Q: What does PBE give for Au2GeP2 (Cmcm)?
A: The cell volume per atom is 20 Å3/atom.

Q: What does PBE give for hexagonal MoNbN$_2$ (No. 187)?
A: The cell volume per atom is 10 Å3/atom.

Task: estimate the PBE+U result for tetragonal FeMnRb$_2$F$_6$ (No. 123).
Answer: cell volume per atom 16 Å3/atom

Q: What does PBE give for tetragonal Ir$_7$Mn$_4$P$_6$ (No. 139)?
A: The cell volume per atom is 14 Å3/atom.

Q: What does rev-vdW-DF2 give for PtGe (P63mc)?
A: The cell volume per atom is 18 Å3/atom.
Experimentally, PtGe (Pnma) has a volume of 16.14 Å³/atom (diffraction).

Task: estimate the optB88-vdW result for TaReSe4 (P-6m2) (at 1.5 GPa).
Answer: cell volume per atom 21 Å3/atom

Q: What does r2SCAN give for orthorhombic Ti$_3$SrBa$_2$O$_9$ (No. 65) (-1.6% uniaxial strain along [100])?
A: The cell volume per atom is 12 Å3/atom.

Task: estimate the PET-OMat-S (machine-learned potential) result for rhombohedral Ni$_2$CuTi (No. 160).
Answer: cell volume per atom 12 Å3/atom